Calculated properties

According to rigid-ion Morse (force field), SnGe2SiO8 (Imm2) (biaxially strained by +1.5% in the (100) plane) has an energy relative to the unstrained cell of 5.488 meV/atom and a mean in-plane stress, positive in tension of 5.461 GPa.
According to LDA, a sheet of GaSc3SeTe5 (remark: doubtful) has a density of states at the Fermi level of 0.294 states/eV per atom.
According to PBE, Hf3Ge (Pm-3n) has a density of 12.50 g/cm³, a mean distance to the nearest neighbour of 2.803 Å, a lattice constant a of 5.446 Å and a mean distance from the Hf site to its 14 nearest neighbours of 3.164 Å.
In the lab, Cu2O (Pn-3m) shows a band gap of 2.1 eV (298 K). At the HSE03 level, Cu2O (Pn-3m) shows a computed band gap of 1.96 eV.
At the LDA level, AgSbSe2 (P4/mmm) (remark: doubtful) shows a mean Fermi velocity of 4.421 10⁵ m/s.
When unstrained MnNiO3 (ilmenite, R-3) is measured, c = 13.59 Å (298 K). According to PBE, ilmenite-type MnNiO3 (R-3) (uniaxial strain ε = +4.5% along [1-100]) (remark: not the ground state) has a lattice constant c of 13.47 Å, a density of 5.445 g/cm³, a mean distance to the nearest neighbour of 1.941 Å, a shortest distance from Mn to its first shell of neighbours of 1.914 Å, a longest distance from Mn to its first shell of neighbours of 1.973 Å and a mean transverse strain of -1.388 %.
At the PW91 level, a sheet of SrBrI shows an ionization energy of 7.09 eV.
In the lab, unstrained ZrSSe (alloy, P-3m1) shows a band gap of 1.32 eV (optical absorption). At the HSE06@PBE level, ZrSSe (R3m) (in the unit cell of SnSSe) shows a computed band gap of 1.17 eV.